DFT results

- In5P2Sb3, thin film exposing the (010) face, thickness: approx. 9 Å, indexing: ordered cell, substitution: Ga for outermost In: PBEsol (remark: doubtful) electronic density of states near the Fermi level (within about 0.2 eV) 0.571 states/eV per atom
- Au3Nb2 in I4/mmm, (110)-oriented surface, 4.1 Å thick layer: PBEsol electronic density of states near the Fermi level (within about 0.2 eV) 1.253 states/eV per atom
- Ti2HfC3 in I4/mmm: r2SCAN+SOC electronic density of states near the Fermi level (within about 0.2 eV) 0.124 states/eV per atom
- Cu4Ni4Pt in I4/mmm, (100)-oriented surface, 7.6 Å thick layer: HSE06 electronic density of states near the Fermi level (within about 0.2 eV) 0.268 states/eV per atom, electron spin polarization in an energy window around EF -4.47 %, highest spin magnetic moment among all atomic sites 1.039 μB
- GaMn2V in Fm-3m: PBEsol (remark: doubtful) electronic density of states near the Fermi level (within about 0.2 eV) 0.748 states/eV per atom, Fermi velocity averaged over the Fermi surface 2.148 10⁵ m/s, electron spin polarization in an energy window around EF -87.95 %, highest spin magnetic moment among all atomic sites 1.315 μB; vs lab value: ordered moment 1.28 μB (for Mn, with roughly 8% anti-site disorder, at 6 K, by neutron diffraction)
- BiAs3 in R-3m, (0001)-oriented surface, 11.0 Å thick layer: LDA electronic density of states near the Fermi level (within about 0.2 eV) 0.180 states/eV per atom
- Mn2SrC2 in I4/mmm, (100)-oriented surface, 5.3 Å thick layer: optPBE-vdW electronic density of states near the Fermi level (within about 0.2 eV) 0.715 states/eV per atom, electron spin polarization in an energy window around EF -30.85 %, highest spin magnetic moment among all atomic sites 2.124 μB
- VCoNi2Si5 in Imm2: HSE06 electronic density of states near the Fermi level (within about 0.2 eV) 0.153 states/eV per atom
- AlZnCu4 in C2/m, (010)-oriented surface, 5.2 Å thick layer: EV93 electronic density of states near the Fermi level (within about 0.2 eV) 0.318 states/eV per atom
- Sn3VSSe7 in Cm, nanosheet, 1L nanosheet: r2SCAN+D3(BJ) electronic density of states near the Fermi level (within about 0.2 eV) 0.177 states/eV per atom, electron spin polarization in an energy window around EF 43.56 %, highest spin magnetic moment among all atomic sites 1.256 μB
- Ni5SiSe2 in I4/mmm: LDA electronic density of states near the Fermi level (within about 0.2 eV) 0.522 states/eV per atom
- VNbS5 in P21/m, nanosheet, 1L nanosheet: LDA electronic density of states near the Fermi level (within about 0.2 eV) 0.386 states/eV per atom
- BaZn2Al in R-3m, (11-20) surface, 4.4 Å film: PBEsol electronic density of states near the Fermi level (within about 0.2 eV) 0.615 states/eV per atom
- CoFe3Mn3 in R3m, (11-20)-oriented surface, 3.6 Å thick layer: r2SCAN (remark: not the ground state) electronic density of states near the Fermi level (within about 0.2 eV) 0.646 states/eV per atom, electron spin polarization in an energy window around EF -56.49 %, highest spin magnetic moment among all atomic sites 4.160 μB
- Al3AuRh2Zr3 in P-62m, (10-10)-oriented surface, 18.8 Å thick layer: r2SCAN+SOC electronic density of states near the Fermi level (within about 0.2 eV) 0.497 states/eV per atom
- MoW4Ta5 in P4/mmm, (101)-oriented surface, 12.6 Å thick layer: BEEF-vdW electronic density of states near the Fermi level (within about 0.2 eV) 0.740 states/eV per atom
- MoTa2Zr2C5 in Imm2, (010)-oriented surface, 6.8 Å thick layer: HSE06 electronic density of states near the Fermi level (within about 0.2 eV) 0.240 states/eV per atom
- V5Cr3 in P4/mmm, (110) surface, 4.1 Å film: r2SCAN+rVV10 (remark: doubtful) electronic density of states near the Fermi level (within about 0.2 eV) 1.520 states/eV per atom
- RuLaNAs in P4/nmm, (100)-oriented surface, 6.1 Å thick layer: BLYP electronic density of states near the Fermi level (within about 0.2 eV) 0.599 states/eV per atom
- IrYb, thin film exposing the (110) face, approximately 12 Å thick: LDA electronic density of states near the Fermi level (within about 0.2 eV) 3.940 states/eV per atom
- Mg5LaAg4 in P4/mmm: HISS electronic density of states near the Fermi level (within about 0.2 eV) 0.411 states/eV per atom
- TaSiP in P4/nmm, (100)-oriented surface, 10.2 Å thick layer: r2SCAN electronic density of states near the Fermi level (within about 0.2 eV) 0.289 states/eV per atom
- ZnCo2Sc2 in Immm: vdW-DF2 electronic density of states near the Fermi level (within about 0.2 eV) 0.754 states/eV per atom
- ThCo2P2 in P4/nmm: MGGAC electronic density of states near the Fermi level (within about 0.2 eV) 0.292 states/eV per atom, electron spin polarization in an energy window around EF 16.66 %, highest spin magnetic moment among all atomic sites 0.949 μB